- C2H6Zn [P21/c, #14], on the lattice of C2H6Cd: HSE06+D3 calculated smallest direct gap 5.535 eV
- CsCl-type RuSi [Pm-3m]: r2SCAN density 8.645 g/cm³, mean distance to the nearest neighbour 2.526 Å, lattice constant a 2.917 Å, shortest distance from Ru to another atom 2.526 Å [experiment: density = 8.5 g/cm³ (β, B2), a = 2.913 Å (powder)]
- Ni7PtPdFe3 [Pmmm, #47]: EAM (force field) shear modulus (Hill average) 53.48 GPa, Young's modulus (Hill average) 144.5 GPa, Poisson's ratio (Hill average) 0.351, longitudinal speed of sound in a polycrystal 4.726 km/s, transverse speed of sound in a polycrystal 2.263 km/s, elastic Debye temperature 334.1 K
- Ba2NaO6At [Fm-3m, #225], -3.6% uniaxial strain along [001]: DSH calculated band gap 4.50 eV
- ecandrewsite (TiZnO3), +1% uniaxial strain along [0001], other dimensions held: LDA hole mass (harmonic mean over directions) 1.411 m_e
- C4H4N8O2 [P21/c, #14], at 4.5 GPa: PET-OMAD-S+D3(BJ) (machine-learned potential) volume 8.2 Å³/atom [experiment: C4H4N8O2 (P21/c) at ambient pressure: volume = 10.03 Å³/atom (153 K, diffraction)]
- ZrV2C [Cmcm], -1.2% biaxial strain in the (010) plane: r2SCAN volume 12.7 Å³/atom
- PbGe2Se2Te [P3m1, #156]: r2SCAN electron effective mass 0.22 m_e